Simulation summary

Q: What does DFT-HSE06 give for a 2D form of V2MnBr6 [C2/m, No. 12] (layer count 1) (remark: not the ground state)?
A: The largest local spin magnetic moment μ_spin is 4.665 Bohr magnetons.

Q: What does PBEsol+U give for In at the Zn position in MnZnTi2O6 [R3, No. 146] (1/4 substitution)?
A: The largest local spin magnetic moment μ_spin is 4.591 Bohr magnetons.

Task: estimate the DFT-r2SCAN result for the (11-20) surface of SrCoSeO6 [P312] (4.9 Å film).
Answer: largest local spin magnetic moment μ_spin 1.935 Bohr magnetons

Task: estimate the r²SCAN+D3(BJ)-ATM result for the (010) face of CaIrO4 [P2_1/c, No. 14] (t_film = 5.1 Å).
Answer: largest local spin magnetic moment μ_spin 0.373 Bohr magnetons

Q: What does r²SCAN+D3(BJ) give for CuNb2O6 [P-1, No. 2] (remark: not the ground state)?
A: The largest local spin magnetic moment μ_spin is 0.695 Bohr magnetons.

Task: estimate the DFT-r2SCAN result for the (010) face of Sr2FeTaO6 [P2_1/c, No. 14] (t_film = 8.4 Å) (remark: not the ground state).
Answer: largest local spin magnetic moment μ_spin 4.059 Bohr magnetons

Q: What does PBEsol+U give for NiO [R-3m, No. 166]?
A: The largest local spin magnetic moment μ_spin is 1.720 Bohr magnetons.
Experimentally, it has an ordered moment of 2 μB (rhombohedral, for Ni, neutron diffraction).

Q: What does PBEsol+SOC give for alpha-NiMoO4?
A: The largest local spin magnetic moment μ_spin is 1.512 Bohr magnetons and the magnitude of the largest atomic orbital magnetic moment is 0.149 Bohr magnetons.
As measured, it has an ordered moment of 1.62 μB (for Ni, 1.5 K, neutron powder diffraction).

Q: What does M11 give for a neutral missing Cs atom in Cs2ZnSi [Cmcm, No. 63] (32 atoms per supercell)?
A: The largest local spin magnetic moment μ_spin is 0.139 Bohr magnetons.

Q: What does DFT-r2SCAN give for Ni5Cu4 [I4/mmm, No. 139] (remark: doubtful)?
A: The largest local spin magnetic moment μ_spin is 0.556 Bohr magnetons.

Task: estimate the PBEsol+SOC result for the (110) face of MgMnAu2 [P4/mmm, No. 123] (t_film = 4.5 Å).
Answer: largest local spin magnetic moment μ_spin 4.038 Bohr magnetons and magnitude of the largest atomic orbital magnetic moment 0.029 Bohr magnetons

Task: estimate the DFT-PBEsol result for the (010) face of Cs4RuO4 [C2/m, No. 12] (t_film = 13.2 Å).
Answer: largest local spin magnetic moment μ_spin 1.038 Bohr magnetons

Q: What does MS-B86bl give for Ir substituting for Mg in karrooite (MgTi2O5) [Cmcm] (1 in 6)?
A: The largest local spin magnetic moment μ_spin is 0.108 Bohr magnetons.

Task: estimate the HISS result for WV2IrO8 [Imm2, No. 44].
Answer: largest local spin magnetic moment μ_spin 1.503 Bohr magnetons

Task: estimate the DFT-PBEsol result for the (11-20) face of CsNdS2 [R-3m, No. 166] (t_film = 6.3 Å).
Answer: largest local spin magnetic moment μ_spin 2.979 Bohr magnetons

Q: What does PBEsol+SOC give for Mg4VO5 [I4/m, No. 87] (remark: not the ground state)?
A: The largest local spin magnetic moment μ_spin is 2.541 Bohr magnetons and the magnitude of the largest atomic orbital magnetic moment is 0.031 Bohr magnetons.

Q: What does r²SCAN+rVV10 give for Cl substituting for Se (next to 3 Ti) in TiSn2S2Se4 [P-3m1] (1 in 16)?
A: The largest local spin magnetic moment μ_spin is 0.309 Bohr magnetons.

Q: What does DD-PBE0 give for Ti substituting for V in HfVF6 [Fm-3m] (1 in 4) (remark: doubtful)?
A: The largest local spin magnetic moment μ_spin is 2.732 Bohr magnetons.

Q: What does DFT-r2SCAN give for BaNi2P2O8 [R-3, No. 148]?
A: The largest local spin magnetic moment μ_spin is 1.694 Bohr magnetons.
As measured, it has an ordered moment of 2 μB (for Ni, 4.2 K, neutron diffraction).

Q: What does DFT-PBEsol give for the (10-10) face of Sn2NiF6 [P-3, No. 147] (t_film = 15.2 Å)?
A: The largest local spin magnetic moment μ_spin is 1.651 Bohr magnetons.

Q: What does DFT-HSE06 give for the (11-20) face of Ta2VO6 [P-31m, No. 162] (t_film = 5.2 Å)?
A: The largest local spin magnetic moment μ_spin is 1.889 Bohr magnetons.

Q: What does DFT (LDA) give for Se at the I position in CaI2 [R-3m, No. 166] (1/24 substitution) (remark: doubtful: differences from other cells or methods may come from unequal k-meshes, smearings or other settings)?
A: The largest local spin magnetic moment μ_spin is 0.759 Bohr magnetons.

Task: estimate the DFT-r2SCAN result for NiBi2PtO6 [R3, No. 146].
Answer: largest local spin magnetic moment μ_spin 1.627 Bohr magnetons

Q: What does HSEsol give for the (0001) face of NpCl3 [P6_3/m, No. 176] (t_film = 6.3 Å)?
A: The largest local spin magnetic moment μ_spin is 3.961 Bohr magnetons.

Q: What does r²SCAN+rVV10 give for Sr3Cr2O8 [R-3m] (remark: doubtful: differences from other cells or methods may come from unequal k-meshes, smearings or other settings)?
A: The largest local spin magnetic moment μ_spin is 0.859 Bohr magnetons.

Task: estimate the AM05+U result for Ba2PoMnO6 [Fm-3m] (remark: not the ground state).
Answer: largest local spin magnetic moment μ_spin 3.193 Bohr magnetons

Task: estimate the HLE16 result for Rb2OsF2Cl4 [C2/m, No. 12].
Answer: largest local spin magnetic moment μ_spin 1.673 Bohr magnetons

Task: estimate the HSEsol result for the (010) face of double perovskite Ca2NiWO6 (t_film = 8.3 Å).
Answer: largest local spin magnetic moment μ_spin 1.749 Bohr magnetons

Task: estimate the DFT-PBEsol result for a neutral V vacancy in Na2NiVF7 [Imma] (44-atom cell) (remark: not the ground state).
Answer: largest local spin magnetic moment μ_spin 1.548 Bohr magnetons

Q: What does r²SCAN+rVV10 give for H2MnPO5 [C2/c, No. 15] (remark: not the ground state)?
A: The largest local spin magnetic moment μ_spin is 3.439 Bohr magnetons.

Task: estimate the DFT-r2SCAN result for Ni at the Co position in LaCo2 [Fd-3m, No. 227] (1/16 substitution).
Answer: largest local spin magnetic moment μ_spin 1.020 Bohr magnetons

Task: estimate the SOGGA result for the (110) surface of NiTaO4 [I41md] (4.6 Å film).
Answer: largest local spin magnetic moment μ_spin 0.742 Bohr magnetons